Calculated properties

HfFeNi (Imma), superlattice, 1/1 stacking | MACE-MPA-0 (machine-learned potential) | formation energy from the elements: -0.38 eV/atom
CoBr2 (cobaltous bromide), two-dimensional structure | LDA (VWN) | calculated band-gap energy: 0.00 eV
ordered In0.75Ga0.25P (R3m) | HSE06 | calculated band-gap energy: 1.41 eV [experiment: In0.75Ga0.25P (P63mc): band gap 1.6 eV (nanostructure, 10 K, photoluminescence assigned to band-to-band emission)]
LaLuGeI2, sheet | PBEsol+D3(BJ) (remark: doubtful: it includes the strain energy of another functional's geometry) | formation energy from the elements: -1.33 eV/atom
RuFe2 (Fmmm) | PBEsol (remark: doubtful: it includes the strain energy of another functional's geometry) | formation energy from the elements: 0.22 eV/atom
LuTlPI, two-dimensional structure, bilayer, 180° twist, Tl on top of Lu | r2SCAN | calculated minimum direct band gap: 2.212 eV
GaAlNAs (P3m1) | PBEsol | mean atomic volume: 16.5 Å3/atom
V4C2AsP (P-3m1), superlattice, 2/2 stacking | MS2 | calculated band-gap energy: 0.00 eV
VCrS4 (I-4), superlattice, 1/1 stacking | MACE-MPA-0 (machine-learned potential) | VRH shear modulus G: 8.83 GPa | polycrystalline Young's modulus (Hill): 22.62 GPa | Γ-point frequency of the computational cell's topmost phonon branch: 366.1 1/cm
TaNbS2Te2 (P3m1) | LDA (remark: doubtful: the average over energy may be far from the value at the Fermi level itself, and can even change the other way) | DOS within ~0.4 eV of EF: 0.749 states/eV per atom
WS2, sheet, two layers, parallel, S over S | optB88-vdW | IP: 5.77 eV
Al3Ga3As2Sb4 (Pm), superlattice, 1/1 stacking | PBE | avg. distance from Ga to its 4 NNs: 2.633 Å | avg. distance from Al to its 4 NNs: 2.629 Å